How well do first-principles methods describe La3FeGaS7 (P63)?

Volume: lab: 22.52 Å³/atom (173 K, diffraction) | calculated: r²SCAN 22.86 Å³/atom